Computed values

| Compound | Symmetry | System | Theory | Remark | Ionization energy [eV] | experimental value |
|---|---|---|---|---|---|---|
| ceria (CeO2) | Fm-3m | (111) surface, 9.3 Å film | TASK | - | 6.35 | CeO2 (Fm-3m): ionisation energy = 7.7 eV (film, (111) face, photoelectron spectroscopy) |
| PbO2 | Pnma | (100) surface, 4.1 Å film | HSEsol+SOC | - | 8.04 | - |
| ordered W0.5Mo0.5S0.5Se1.5 | Pmc21 | 2D sheet, thickness of 3 layers | TASK | doubtful | 5.52 | - |
| BaO6Cl2(010) slab | Fdd2 | film thickness 13.3 Å | DFT (r2SCAN) | - | 7.44 | - |